Calculated properties

Task: estimate the DFT-PBEsol result for In3P2Sb (Imm2).
Answer: cell volume per atom 28 Å³/atom

Q: What does DFT (LDA) give for rock-salt niobium monocarbide (Fm-3m)?
A: The D(E) averaged from about 0.2 eV below to about 0.2 eV above EF is 0.364 states/eV per atom, the average Fermi velocity is 8.053 10⁵ m/s, the Drude ħω_p (rms average over x, y and z) is 7.514 eV and the product of resistivity and electron mean free path, averaged over directions is 7.097 10⁻¹⁶ Ω m².

Task: estimate the PET-OMAD-S (machine-learned potential) result for Hf2Ge (I4/mcm) (-2.4% (001) biaxial strain).
Answer: strain energy 14.49 meV/atom and half-trace of the in-plane stress tensor (compression negative) -5.234 GPa

Task: estimate the DFT-PBEsol result for ZrSiC2 (P3m1).
Answer: cell volume per atom 13 Å³/atom

Q: What does PET-OMAD-S (machine-learned potential) give for TiTaMoAl5 (P4/mmm)?
A: The lowest optical phonon frequency at Γ (imaginary shown as negative) is 121.7 cm-1.

In experiments on unstrained GeTe (R3m), the optical gap is 0.8 eV (crystalline, approximate absorption edge, probably Burstein-shifted above the true gap).
Task: estimate the DFT-r2SCAN result for α-germanium monotelluride (R3m) (+2.4% (0001) biaxial strain).
Answer: theoretical energy band gap 0.7 eV

In the lab, unstrained SiO2 (P3221) shows a volume of 12.54 Å³/atom (diffraction).
Task: estimate the non-SCC DFTB (tight binding) result for β-cristobalite SiO2 (I-42d) (-3% biaxial strain in the (001) plane).
Answer: cell volume per atom 13 Å³/atom

Task: estimate the PET-MAD-S 1.6 (machine-learned potential) result for layered hexagonal MgMoN2 ((0001) plane strained biaxially by +2%, remaining dimensions unchanged).
Answer: strain energy 15.70 meV/atom and half-trace of the in-plane stress tensor (compression negative) 12.58 GPa

Q: What does DFT-PBEsol give for LiInO2 (I41/amd)?
A: The bulk modulus B0 is 103 GPa.

When AlF3 (R-3c) is measured, the volume is 10.92 Å³/atom (diffraction).
Task: estimate the DFT-PBEsol result for rhombohedral aluminium fluoride.
Answer: cell volume per atom 11 Å³/atom

Experimentally, ZnO (zinc blende, F-43m) at ambient pressure has a band gap of 3.27 eV.
Q: What does HSE06@PBE give for ZnO (F-43m) (at 3 GPa)?
A: The theoretical energy band gap is 2.5 eV.

Experimentally, KTaO3 (Pm-3m) has a highest zone-centre phonon of 543 cm⁻¹ (powder, 300 K, infrared reflectivity).
Task: estimate the DFT-PBEsol result for perovskite KTO (remark: without LO-TO splitting).
Answer: highest Γ-point phonon frequency 533 cm-1

Q: What does DFT-PBEsol give for NaCdSi (P4/nmm)?
A: The D(E) averaged from about 0.2 eV below to about 0.2 eV above EF is 0.392 states/eV per atom, the Drude ħω_p (rms average over x, y and z) is 4.598 eV, the ωp (basal plane) is 5.325 eV, the ħω_p,c is 2.587 eV, the product of resistivity and electron mean free path, averaged over directions is 17.31 10⁻¹⁶ Ω m² and the basal-plane ρλ is 13.35 10⁻¹⁶ Ω m².

Task: estimate the revPBE result for bcc barium metal (at a pressure of 3 GPa).
Answer: average Fermi velocity 4.332 10⁵ m/s, Drude ħω_p (rms average over x, y and z) 3.499 eV and product of resistivity and electron mean free path, averaged over directions 18.93 10⁻¹⁶ Ω m²

Task: estimate the SevenNet-l3i5 (machine-learned potential) result for NaAu2Sb (Fm-3m) (remark: without LO-TO splitting).
Answer: highest Γ-point phonon frequency 172 cm-1

Task: estimate the DFT-PBEsol result for L12 ScPt3 (Pm-3m) (+3% uniaxial strain along [001]).
Answer: bulk resistivity at room temperature 16 uOhm cm